First-principles data

Co2NiSi6 in I4/mmm, +2% uniaxial strain along [100], other dimensions held by r²SCAN -> density of states within about 0.2 eV of the Fermi level 0.230 states/eV per atom, energy relative to the unstrained cell 5.077 meV/atom, uniaxial stress, positive in tension 6.242 GPa
AgIn in P4/mmm, tetragonal by PW91 -> density of states within about 0.2 eV of the Fermi level 0.348 states/eV per atom, mean Fermi velocity 12.45 10⁵ m/s
Sc₄COCl₄, nanosheet by GGA-PBEsol -> density of states within about 0.2 eV of the Fermi level 0.297 states/eV per atom
Nb₂S₃Te, nanosheet by GGA-PBE -> density of states within about 0.2 eV of the Fermi level 0.831 states/eV per atom
PdPt₂Ni in Pmmm, orthorhombic by revPBE -> density of states within about 0.2 eV of the Fermi level 1.516 states/eV per atom, mean Fermi velocity 2.714 10⁵ m/s, spin polarisation near the Fermi level -39.35 %, largest spin moment on one atom 0.869 μB
SnTiMoTe6 in Cm by LDA -> density of states within about 0.2 eV of the Fermi level 0.511 states/eV per atom
TaNbCo₆ in P4/mmm, tetragonal, pressure: 12 GPa by GGA-PBE -> density of states within about 0.2 eV of the Fermi level 0.916 states/eV per atom
GdV2Ge2 in I4/mmm, on the lattice of GdMn2Ge2 by LDA (VWN) -> density of states within about 0.2 eV of the Fermi level 0.592 states/eV per atom, spin polarisation near the Fermi level 3.77 %, largest spin moment on one atom 6.941 μB
ScVGe4 in F222 by GGA-PBEsol -> density of states within about 0.2 eV of the Fermi level 0.425 states/eV per atom
TaWGeSi3 in Amm2 by GGA-PBEsol -> density of states within about 0.2 eV of the Fermi level 0.245 states/eV per atom
PtNi₃Cu₂Al₄ in P3m1, trigonal, biaxial ε∥ = +1%, (10-10) plane by PW91 -> density of states within about 0.2 eV of the Fermi level 0.514 states/eV per atom, energy relative to the unstrained cell 2.043 meV/atom, mean in-plane stress, positive in tension 2.107 GPa
CuBi2AlSe5 in P3m1 by GGA-PBE -> density of states within about 0.2 eV of the Fermi level 0.071 states/eV per atom
LiMnAs in P4/nmm by AM05 -> density of states within about 0.2 eV of the Fermi level 0.457 states/eV per atom, spin polarisation near the Fermi level 7.43 %, largest spin moment on one atom 1.751 μB [experiment: LiMnAs (tetragonal, antiferromagnetic, P4/nmm): ordered moment 3.72 μB (for Mn, 1.6 K, neutron powder diffraction)]
SrPt2As2 in P4/nmm, -0.8% biaxial strain in the (100) plane by WC -> density of states within about 0.2 eV of the Fermi level 0.558 states/eV per atom
SnReS3Se in P3m1 by LDA -> density of states within about 0.2 eV of the Fermi level 0.513 states/eV per atom
ZrSi₃C₂Ge₂ in P3m1, trigonal by LDA -> density of states within about 0.2 eV of the Fermi level 0.302 states/eV per atom
SbBN₂ in R3m, rhombohedral by r2SCAN+rVV10 -> density of states within about 0.2 eV of the Fermi level 0.210 states/eV per atom, mean Fermi velocity 5.255 10⁵ m/s
MgAg₂In in Fm-3m, cubic, -4.5% uniaxial deformation along [111], cell otherwise fixed by GGA-PBE (remark: doubtful: the k-mesh, or the interpolation on it, may be too coarse) -> density of states within about 0.2 eV of the Fermi level 0.209 states/eV per atom, mean Fermi velocity 13.70 10⁵ m/s
Sc2Sn2S5, sheet, on the lattice of Sc2Ge2S5 by GGA-PBEsol -> density of states within about 0.2 eV of the Fermi level 0.134 states/eV per atom
NbWTe₄, nanosheet by PW91 (remark: doubtful: the average over energy may be far from the value at the Fermi level itself, and can even change the other way) -> density of states within about 0.2 eV of the Fermi level 0.655 states/eV per atom
TaSn2S6 in P-3m1 by GGA-PBEsol -> density of states within about 0.2 eV of the Fermi level 0.228 states/eV per atom
rhombohedral Sb, pressure: 3 GPa by GGA-PBEsol (remark: doubtful) -> density of states within about 0.2 eV of the Fermi level 0.120 states/eV per atom
In₃AsSb₂ in I4/mmm, tetragonal, biaxial ε∥ = -1.5%, (001) plane by GGA-PBEsol (remark: doubtful: the k-mesh, or the interpolation on it, may be too coarse) -> density of states within about 0.2 eV of the Fermi level 0.574 states/eV per atom
InAuSb₂ in R3m, rhombohedral by LDA -> density of states within about 0.2 eV of the Fermi level 0.600 states/eV per atom, mean Fermi velocity 6.364 10⁵ m/s
CrOsHgZn in P4mm, tetragonal, pressure: 8 GPa by LAK -> density of states within about 0.2 eV of the Fermi level 0.642 states/eV per atom, mean Fermi velocity 3.308 10⁵ m/s, spin polarisation near the Fermi level 67.72 %, largest spin moment on one atom 3.509 μB
CuZr in Cm, -2% biaxial strain in the (010) plane by GGA-PBEsol -> density of states within about 0.2 eV of the Fermi level 1.013 states/eV per atom, energy relative to the unstrained cell 8.438 meV/atom, mean in-plane stress, positive in tension -3.982 GPa
Zr₂CN in P4/mmm, tetragonal by r²SCAN -> density of states within about 0.2 eV of the Fermi level 0.238 states/eV per atom, mean Fermi velocity 8.517 10⁵ m/s
NaLiW2O4 in C2/m, +1.5% uniaxial strain along [010] by GGA-PBEsol -> density of states within about 0.2 eV of the Fermi level 0.130 states/eV per atom, uniaxial stress, positive in tension 5.422 GPa
PdPt₃Ge₂Si₂ in Pm, monoclinic by GGA-PBEsol -> density of states within about 0.2 eV of the Fermi level 0.262 states/eV per atom
LiLaIn₆ in P4/mmm, tetragonal by RPBE -> density of states within about 0.2 eV of the Fermi level 0.483 states/eV per atom
CoNiAl₂ in P2₁, monoclinic, under uniaxial strain of -1% in the [100] direction by r²SCAN -> density of states within about 0.2 eV of the Fermi level 0.729 states/eV per atom, energy relative to the unstrained cell 0.892 meV/atom, uniaxial stress, positive in tension -2.497 GPa
WNbSe₃Te in P3m1, trigonal, biaxial ε∥ = +3%, (0001) plane by LDA (VWN) -> density of states within about 0.2 eV of the Fermi level 0.520 states/eV per atom